First-principles data

(001)-oriented anatase-type ZrO2 surface, 10.8 Å thick | PW91 | electron affinity 2.84 eV [experiment: ZrO2 (phase not stated): electron affinity = 2.07 eV]
K2SbNbO6 (Amm2), N substituting for O (next to 2 Nb), 8.33% N | DFT (PBEsol) | total magnetization of the cell 1 μ_B
monoclinic Mg3STe2 (C2/m) | PET-OMat-S (machine-learned potential) | shear modulus (VRH average) 32.54 GPa | VRH-averaged elastic modulus E 80.94 GPa | maximum phonon frequency at Γ (simulation cell) 309.7 cm⁻¹ | Poisson's ratio from the Hill-averaged bulk and shear moduli 0.244 | aggregate compressional wave velocity V_P 4.777 km s⁻¹ | isotropic aggregate V_S 2.781 km s⁻¹
trigonal Ge3Si2C (P3m1), Sb-for-Si substitution (SbSi) (site 1 of 2), on 1 of 8 sublattice sites | DFT (PBE) | a-axis length 3.797 Å | c 9.331 Å | avg. dopant–NN distance (4 neighbors) 2.571 Å | ΔV/V (per-atom volumes) 3.392 %
rhombohedral ordered NaTa0.5Nb0.5O3 (R3) | HSE06@PBE | calculated band gap E_g 4.49 eV
In4PAs3 (R3m), neutral P vacancy, 32-atom cell, from the pure elements | DFT (PBEsol) | formation enthalpy 2.21 eV
tetragonal ordered Sn0.25Si0.75 (P-4m2), neutral Sn vacancy (VSn), 32-atom host supercell, Si-rich regime | DFT (PBE) | formation enthalpy 2.83 eV
tetragonal Co3Pt2Cu3 (P-4m2) | EAM (force field) | elastic stiffness coefficient c44 85.57 GPa | Poisson's ratio from the Hill-averaged bulk and shear moduli 0.365
312 MAX phase Ti3C2Ge, In-for-Ge substitution (InGe), on 1 of 8 sublattice sites | rSCAN | N(E) within ~0.4 eV of E_F 0.294 states/eV per atom
(010)-oriented monoclinic ordered GeSe0.5Te0.5 surface (Cm), 8.1 Å thick | r2SCAN meta-GGA | electron affinity 4.10 eV
(0001)-oriented Ru surface, 10.6 Å thick | DFT (PBE) (remark: doubtful: it includes the strain energy of another functional's geometry) | E_surf 2.65 J m⁻²
monoclinic ordered Cd0.5Zn0.5Se0.5Te0.5 (Cm) | HSE06@PBE | calculated maximum bandgap in the neighbourhood of the Fermi energy 0.871 eV | calculated E_gap (HOMO-LUMO) 0.871 eV
(11-20)-oriented rhombohedral ordered In0.6Ga0.4As0.6Sb0.4 surface (R3m), 4.3 Å thick | DFT (PBEsol) | IP 5.02 eV
tetragonal Al2GaN3 (I4/mmm) | DFT (PBEsol) | calculated maximum bandgap in the neighbourhood of the Fermi energy 2.603 eV | calculated E_gap (HOMO-LUMO) 2.603 eV [experiment: Al2GaN3 (alloy, P63mc): band gap = 4.87 eV (film, optical transmittance and reflectance)]
orthorhombic MoReS3Se (Pmn2_1) | PBE+D3(BJ) | V/N 17.6 Å³ per atom
tetragonal YGaN2 (P-4m2), Ca-for-Y substitution (CaY), on 1 of 8 sublattice sites | DFT (PBEsol) | ΔE_sub 2.49 eV
SrCaTi2O6 (I-42m), (100) surface, 10.8 Å film | DFT (PBE) | IP 6.25 eV
(010)-oriented monoclinic ordered Ga0.6Al0.4P0.8As0.2 surface (Cm), 3.9 Å thick | DFT (PBE) (remark: doubtful: it includes the strain energy of another functional's geometry) | E_surf 0.63 J m⁻²
Na2Sb2TeSe3 (Pm) | MACE-MPA-0+D3(BJ) (machine-learned potential) | K_0 37 GPa
(100)-oriented monoclinic Mn2Fe2Co surface (C2/m), 17.2 Å thick | r2SCAN meta-GGA (remark: doubtful: it includes the strain energy of another functional's geometry) | E_surf 1.91 J m⁻²
trigonal Na3Cl2I (P-3m1), Se-for-I substitution (SeI), on 1 of 4 sublattice sites | PBEsol0 | calculated maximum bandgap in the neighbourhood of the Fermi energy 2.842 eV | calculated E_gap (HOMO-LUMO) 0.000 eV | maximum site-projected spin moment 0.487 μ_B
monoclinic Sb2OS2 (C2/m) | r²SCAN+D3(BJ) | calculated band gap E_g 1.44 eV
monoclinic SnSSe (P2_1/m) | HSE06 hybrid DFT | calculated E_g (direct) 1.471 eV
BiSbSeTe2, neutral Te vacancy (VTe) (next to 1 Bi and 2 Sb) in a sheet, 20-site supercell, all Δμ = 0 relative to the elemental phases | DFT (PBE) | formation enthalpy 1.45 eV
rhombohedral GeBiSbSe4 (R3m) | rev-vdW-DF2 (remark: doubtful: the gap is so narrow that the bands may be inverted) | orientationally averaged effective hole mass (harmonic average) 0.246 mₑ
TiNbCN (R3m), (11-20) surface, 6.1 Å film | DFT (PBE) | N(E) within ~0.2 eV of E_F 0.446 states/eV per atom
Ga3AlO6 (R3), neutral Al vacancy, 40-atom cell | DFT (PBEsol) | total magnetization of the cell 2.999 μ_B | maximum site-projected spin moment 0.324 μ_B
trigonal PtS2 (P-3m1), sheet, 1-layer slab | MACE-MPA-0+D3(BJ) (machine-learned potential) | energy of cleavage 0.66 J m⁻²
monoclinic ordered SnS1.5Se0.5 (P2/m), Bi-for-Se substitution (BiSe), on 1 of 4 sublattice sites | B3LYP (remark: doubtful: the moment doesn't fit the electron count, so bands are partly filled on this k-mesh) | calculated E_gap (HOMO-LUMO) 0.000 eV | total magnetization of the cell 0.503 μ_B | maximum site-projected spin moment 0.226 μ_B
tetragonal BaZrAg2Sb4 (P4mm), Hf-for-Zr substitution (HfZr), on 1 of 4 sublattice sites | DFT (PBEsol) (remark: doubtful) | N(E) within ~0.4 eV of E_F 0.361 states/eV per atom
orthorhombic Ta2NbWAl12 (Pmmm), neutral Al vacancy (VAl) (site 2 of 6), cell size N_atoms = 32 | DFT (PBEsol) | average outward displacement of the defect's nearest neighbors -0.035 Å | maximum host-atom displacement 0.075 Å
triclinic ordered CdS0.1Se0.9 (P1), neutral Se interstitial (Se_i), cell size N_atoms = 40 | DFT (PBEsol) | maximum host-atom displacement 1.293 Å